{"formula": "C15 HfCo₂", "xc": "r²SCAN", "volume [Å³ per atom]": 13.6, "observed": "volume = 13.68 Å³/atom (diffraction)"}
{"formula": "Sn₃Si₅C₆Ge₂", "sg": "P3m1, no. 156", "xc": "r2SCAN+rVV10", "volume [Å³ per atom]": 14.9}
{"formula": "ScIr₂Cd", "sg": "Fm3̄m, no. 225", "xc": "SCAN", "volume [Å³ per atom]": 16.2}
{"formula": "Li₂MgSiS₄", "sg": "I4̄, no. 82", "case": "(001) in-plane biaxial strain of +1%", "xc": "PET-MAD-S 1.6 (machine-learned potential)", "volume [Å³ per atom]": 20.4}
{"formula": "SrAg2Te2", "sg": "P-3m1", "xc": "r2SCAN+D3(BJ)", "volume [Å³ per atom]": 28.7}
{"formula": "Y₂Au₅P₂", "sg": "P4/mmm, no. 123", "xc": "PET-OMat-S (machine-learned potential)", "volume [Å³ per atom]": 19.6}
{"formula": "NaSnAs", "sg": "P63mc", "xc": "GGA-PBEsol", "volume [Å³ per atom]": 26.9}
{"formula": "BaSrAu₂S₂F₂", "sg": "P4mm, no. 99", "xc": "SevenNet-0 (machine-learned potential)", "volume [Å³ per atom]": 20.6}
{"formula": "C₆H₆Se₄", "sg": "P2₁, no. 4", "case": "under 0.5 GPa", "xc": "r2SCAN+D3(BJ)", "volume [Å³ per atom]": 13.3}
{"formula": "Na₂CuSbS₄", "sg": "Fmm2, no. 42", "xc": "r²SCAN", "volume [Å³ per atom]": 24.3}
{"formula": "TiRh", "sg": "P4/mmm, no. 123", "case": "(001) in-plane biaxial strain of -1%", "xc": "GGA-PBEsol", "volume [Å³ per atom]": 14.3, "observed": "unstrained TiRh (P4/mmm): volume = 14.95 Å³/atom (diffraction)"}
{"formula": "Rb₂TaBr₆", "sg": "Fm3̄m, no. 225", "xc": "SevenNet-l3i5 (machine-learned potential)", "volume [Å³ per atom]": 36.0}